Simulation summary

A15 AlMo3 (space group Pm-3n) / rVV10 / lattice constant a 5.001 Å [expt.: a = 4.95 Å (A15)]
luberoite (Pt5Se4) / DFT (r2SCAN) / lattice constant a 6.622 Å / lattice constant b 4.648 Å / lattice constant c 11.210 Å / cell angle β 101.60 degrees [expt.: a = 6.584, b = 4.602, c = 11.1 Å (single crystal, X-ray diffraction, on the paper's own axes)]
Ir2S3 (space group Pbcn) / hybrid DFT (HSE06) / lattice constant a 8.447 Å / lattice constant b 5.998 Å / lattice constant c 6.140 Å
L12 CrPt3 (space group Pm-3m) / DFT (r2SCAN) / lattice constant a 3.906 Å [expt.: a = 3.873 Å (diffraction)]
Cu3Au-type PbPd3 / r2SCANh / lattice constant a 4.061 Å [expt.: a = 4.022 Å (ordered Cu3Au type)]
ErPdBi (space group F-43m) / BEEF-vdW / lattice constant a 6.737 Å [expt.: a = 6.595 Å (300 K, powder X-ray diffraction)]
Pb2MnO4 (space group P-421c) / DFT (r2SCAN) / lattice constant a 12.896 Å / lattice constant c 5.134 Å [expt.: a = 12.773, c = 5.142 Å (diffraction)]
antifluorite K2S / DFT (r2SCAN) / lattice constant a 7.401 Å [expt.: a = 7.391 Å (antifluorite)]
perovskite KO3Ta / DFT-PBE / lattice constant a 4.025 Å [expt.: a = 3.989 Å (perovskite, cubic or pseudocubic cell)]
anglesite (O4PbS) (space group Pnma) / DFT (r2SCAN) / lattice constant a 8.450 Å / lattice constant b 5.421 Å / lattice constant c 6.978 Å [expt.: a = 8.48 Å (synchrotron powder XRD, on the paper's own axes)]
BiTe2Tl (space group R-3m) / r2SCAN+D4 / lattice constant a 4.540 Å / lattice constant c 24.177 Å [expt.: a = 4.527 Å (X-ray diffraction)]
In2S5Zn2 (space group R3m) / DFT-PBE / lattice constant a 3.921 Å / lattice constant c 46.377 Å [expt.: a = 3.85, c = 46.27 Å (IIIa, 300 K)]
LuNiSi3 (space group Cmmm) / DFT-PBEsol / lattice constant a 3.859 Å / lattice constant b 20.715 Å / lattice constant c 3.851 Å
CrP4 (space group C2/c) / HSEsol / lattice constant a 5.136 Å / lattice constant b 10.774 Å / lattice constant c 5.886 Å / cell angle β 111.30 degrees [expt.: a = 5.191, b = 10.76, c = 5.771 Å (on the paper's own axes)]
B11 AgTi / optB88-vdW / lattice constant a 2.909 Å / lattice constant c 8.160 Å [expt.: a = 4.11 Å (tP4)]
orthorhombic perovskite AgNbO3 (space group Pbcm) / revPBE / lattice constant a 5.737 Å / lattice constant b 5.793 Å / lattice constant c 15.698 Å [expt.: a = 5.547, b = 5.604, c = 15.642 Å (polycrystal, 295 K, on the paper's own axes)]